1. KLaTi2O6 (space group #38): r2SCAN calculated direct gap E_g,dir 2.545 eV
2. Mg2Cd4S3Se3 (space group P3m1): HSE06 calculated direct gap E_g,dir 2.010 eV
3. SrBaZr2O6 (space group #123), +4.5% shear, axes [001] and [100]: PBE calculated direct gap E_g,dir 3.284 eV
4. Mg3GeO4 (space group Cm): rev-vdW-DF2 calculated direct gap E_g,dir 2.513 eV
5. Hf2ZrS6, sheet: HSE06@PBE calculated direct gap E_g,dir 2.247 eV
6. CaCNSb (space group #160), at a pressure of 1.5 GPa: PBE (remark: doubtful: the gap is so narrow that the bands may be crossed or inverted) calculated direct gap E_g,dir 0.593 eV
7. Ba2H3NO6 (space group #189): r2SCAN calculated direct gap E_g,dir 3.050 eV
8. ordered W0.25Mo0.75O3 (space group #6), (001) plane strained biaxially by +2.4%, remaining dimensions unchanged: r²SCAN+rVV10 calculated direct gap E_g,dir 3.060 eV
9. LuSi2TaO8 (space group I-4), +2.4% biaxial strain in the (001) plane, other dimensions held: HSE06@PBE calculated direct gap E_g,dir 5.288 eV
10. Ge2N2O (space group #36): PBE+D3(BJ) calculated direct gap E_g,dir 2.873 eV
11. ordered Ba0.5Sr0.5O2 (space group #97): HSE06 calculated direct gap E_g,dir 4.240 eV
12. HfSSe (space group P21/m), -1.6% uniaxial strain along [001]: LDA calculated direct gap E_g,dir 0.475 eV
13. cubic boron arsenide: GW (G₀W₀@PBE) calculated direct gap E_g,dir 4.100 eV; vs observed: smallest direct gap = 4.12 eV (zinc blende, 300 K, spectroscopic ellipsometry)
14. CaB2SnO6 (space group #148): GW (G₀W₀@PBE) calculated direct gap E_g,dir 6.642 eV
15. Sc2YAlO6 (space group #187): PBEsol calculated direct gap E_g,dir 3.473 eV
16. vacancy-ordered double perovskite cesium tellurium chloride (space group #225), -1.5% strain along the [110] axis, no transverse cell relaxation: HSE06@PBE calculated direct gap E_g,dir 3.597 eV
17. La4Ti3O12 (space group R-3): HSE06 calculated direct gap E_g,dir 4.535 eV; vs observed: band gap = 3.95 eV (powder, diffuse reflectance onset)
18. Ga4Al3Sb7 (space group #160): LDA calculated direct gap E_g,dir 0.466 eV
19. SrCd2Sb2 (space group #164), lattice fixed to that of SrZn2Sb2: PBEsol+D3(BJ) calculated direct gap E_g,dir 0.605 eV
20. trigonal selenium (space group #152), +2% (0001) biaxial strain: LAK calculated direct gap E_g,dir 1.681 eV; vs observed: unstrained Se (P3221): smallest direct gap = 1.95 eV (at an unstated temperature)
21. ordered Ga0.25Al0.75N (space group #156), under uniaxial strain of +0.8% in the [0001] direction: PBE0 calculated direct gap E_g,dir 5.520 eV; vs observed: Ga0.25Al0.75N (alloy, wurtzite, P63mc): band gap = 5.25 eV (film, 300 K, deep-UV photoluminescence)
22. ZnO (space group P42/mnm), at 1.5 GPa: HSE06@PBE calculated direct gap E_g,dir 2.615 eV; vs observed: ZnO (wurtzite, P63mc) at ambient pressure: band gap = 3.2 eV
23. Cu2GaAlO4 (space group #58), -3% (001) biaxial strain: HSEsol calculated direct gap E_g,dir 3.333 eV
24. HgZnGa4S8 (space group #5), at a pressure of 6 GPa: HSE06@PBE calculated direct gap E_g,dir 2.867 eV
25. MgHgZnS3 (space group #156): GW (G₀W₀@PBE) calculated direct gap E_g,dir 1.599 eV
26. ordered W0.25Mo0.75Te2 (space group #25), -2% (010) biaxial strain: rev-vdW-DF2 calculated direct gap E_g,dir 0.748 eV
27. h-gallium telluride: r²SCAN+D4 calculated direct gap E_g,dir 0.979 eV; vs observed: GaTe (P63/mmc): smallest direct gap = 1.45 eV (film, optical transmission)
28. bismuth triiodide (space group #162): PBE+D3(BJ) calculated direct gap E_g,dir 2.201 eV; vs observed: BiI3 (R-3): smallest direct gap = 1.96 eV (single crystal, spectroscopic ellipsometry)
29. normal spinel magnesium aluminate, -1.5% (001) biaxial strain: HSE06@PBE calculated direct gap E_g,dir 7.198 eV
30. luzonite-type Ga0.75In0.25N: HSE06@PBE calculated direct gap E_g,dir 2.134 eV; vs observed: Ga0.75In0.25N (alloy, wurtzite, P63mc): band gap = 2.71 eV (film, spectroscopic ellipsometry)
31. ZrP2S6 (space group #43), +2.4% (100) biaxial strain: GLLB-SC calculated direct gap E_g,dir 3.581 eV
32. In2GaAlO6 (space group P-6m2): PBEsol+D3(BJ) calculated direct gap E_g,dir 2.106 eV